DFT results

Task: estimate the r²SCAN result for Ni₂ZrIn [#51].
Answer: average volume per atom 16.2 Å³ per atom

Task: estimate the r²SCAN result for NH₄LuP₂O₇ [#14].
Answer: average volume per atom 11.6 Å³ per atom

Q: What does r²SCAN give for Ba3Sr2In2 [R-3m]?
A: The average volume per atom is 43.2 Å³ per atom.

Q: What does r²SCAN give for Ti₂Pd₈Au [#12]?
A: The average volume per atom is 15.2 Å³ per atom.

Task: estimate the r²SCAN result for BeInPO₄ [#33].
Answer: average volume per atom 12.8 Å³ per atom

Q: What does r2SCAN+rVV10 give for NH₄H₂PO₃ [#14]?
A: The average volume per atom is 8.4 Å³ per atom.

Task: estimate the r²SCAN result for ZrRh₆In₅ [#65].
Answer: average volume per atom 16.6 Å³ per atom

Task: estimate the r²SCAN result for Chevrel-phase MnMo₆Se₈.
Answer: average volume per atom 20.5 Å³ per atom

Task: estimate the r2SCAN+rVV10 result for NaLa₂InSe₄ [#10].
Answer: average volume per atom 30.0 Å³ per atom

Q: What does r2SCAN+rVV10 give for Ba₂Au₃InSb₄ [#115]?
A: The average volume per atom is 27.6 Å³ per atom.

Q: What does r²SCAN give for Bi₂CuTaO₆ [#14]?
A: The average volume per atom is 14.0 Å³ per atom.

Task: estimate the r2SCAN+rVV10 result for CsGaNpBr₆ [#149].
Answer: average volume per atom 41.0 Å³ per atom

Task: estimate the r²SCAN result for Pd₅Se [#65].
Answer: average volume per atom 15.3 Å³ per atom

Q: What does r2SCAN+U give for CaNp₄O₁₂ [#12]?
A: The average volume per atom is 16.3 Å³ per atom.

Task: estimate the r2SCAN+U result for NpO₂ [#225].
Answer: average volume per atom 13.4 Å³ per atom
Measurements on it find a volume of 13.37 Å³/atom (diffraction).

Task: estimate the r²SCAN result for La6Mg23Se [Fm-3m].
Answer: average volume per atom 26.1 Å³ per atom

Q: What does r2SCAN+U+rVV10 give for TlCoVCl₆ [#5]?
A: The average volume per atom is 26.3 Å³ per atom.

Q: What does r²SCAN give for Y₂PdPt₂ [#127]?
A: The average volume per atom is 20.8 Å³ per atom.

Q: What does r2SCAN+U give for ZnCoGeO₄ [#63]?
A: The average volume per atom is 11.0 Å³ per atom.

Q: What does r²SCAN give for TaCrGaC [#186]?
A: The average volume per atom is 13.2 Å³ per atom.

Q: What does r²SCAN give for TlSm2F7 [Cmmm]?
A: The average volume per atom is 18.5 Å³ per atom.

Task: estimate the r²SCAN result for Ca₂IrAgC [#123].
Answer: average volume per atom 20.2 Å³ per atom

Q: What does r²SCAN give for KBi2CuS4 [Cmc21]?
A: The average volume per atom is 24.9 Å³ per atom.
Experimentally, it has a volume of 24.71 Å³/atom (diffraction).

Q: What does r2SCAN+rVV10 give for Ba4PdPtI2 [P2/m]?
A: The average volume per atom is 38.5 Å³ per atom.